{"compound": "Na₂GeSe₃", "space_group": "P2₁/c", "method": "DFT-r2SCAN", "high-frequency dielectric constant ε∞ (r2SCAN)": 4.89}
{"compound": "NaErF₄ (sodium erbium fluoride)", "space_group": "I4₁/amd", "method": "DFT-r2SCAN", "high-frequency dielectric constant ε∞ (r2SCAN)": 2.18}
{"compound": "GeSi₂O₆", "space_group": "C2/c", "method": "DFT-r2SCAN", "high-frequency dielectric constant ε∞ (r2SCAN)": 2.41}
{"compound": "Sr2OCl2", "space_group": "Ibam", "method": "DFT-r2SCAN", "high-frequency dielectric constant ε∞ (r2SCAN)": 2.94}
{"compound": "Hf3SnO8", "space_group": "P2", "method": "DFT-r2SCAN", "high-frequency dielectric constant ε∞ (r2SCAN)": 4.32}
{"compound": "chalcopyrite magnesium germanium arsenide", "method": "DFT-r2SCAN", "high-frequency dielectric constant ε∞ (r2SCAN)": 10.03}
{"compound": "Ir₆BiY₁₇O₃₆", "space_group": "P1", "method": "DFT-r2SCAN", "high-frequency dielectric constant ε∞ (r2SCAN)": 4.69}
{"compound": "Ga2TeS2", "space_group": "I41md", "method": "DFT-r2SCAN", "high-frequency dielectric constant ε∞ (r2SCAN)": 5.83}
{"compound": "As₄Se₄ (tetraarsenic tetraselenide)", "space_group": "P2₁/c", "method": "DFT-r2SCAN", "high-frequency dielectric constant ε∞ (r2SCAN)": 7.94}
{"compound": "MgSb2Te4", "space_group": "R-3m", "method": "DFT-r2SCAN", "high-frequency dielectric constant ε∞ (r2SCAN)": 19.85}
{"compound": "tetragonal barium titanate", "method": "DFT-r2SCAN", "high-frequency dielectric constant ε∞ (r2SCAN)": 5.34, "experiment": "electronic permittivity 5.3 (tetragonal perovskite, single crystal, ellipsometry)"}
{"compound": "Ca₂PN₃", "space_group": "Cmce", "method": "DFT-r2SCAN", "high-frequency dielectric constant ε∞ (r2SCAN)": 4.77}